Simulation summary

Formula; Symmetry; Functional; Remark; Magnetic moment [μB/atom]; expt.
MgNpRuO6; P321; r2SCAN meta-GGA; the magnetic order is undecided; 0.26; -
Na2CdSiO4; I-42m; r2SCAN meta-GGA; -; 0.00; -
Rh5AuC4; P3; r2SCAN meta-GGA; the magnetic order is undecided; 0.04; -
Li2BiIO5; P-1; r2SCAN meta-GGA; -; 0.00; -
BaHfSnTe5; Pmc2_1; r2SCAN meta-GGA; -; 0.00; -
low clinoferrosilite (FeSiO3); -; r2SCAN+rVV10; -; 0.00; -
Mg2AsBr; I-42d; r2SCAN meta-GGA; -; 0.00; -
delafossite CuFeO2; -; r2SCAN+U; -; 0.00; saturation moment per atom = 1.25 μB (delafossite, rhombohedral, powder, in a saturating field, 8 K, pulsed-field magnetization)
In2SnSe; R3m; r2SCAN+rVV10; -; 0.00; -
TiAl; Pmma; r2SCAN meta-GGA; -; 0.00; -
CuRhS2; P3m1; r2SCAN meta-GGA; -; 0.00; -
Y3Au2Ga9; Immm; r2SCAN meta-GGA; -; 0.00; -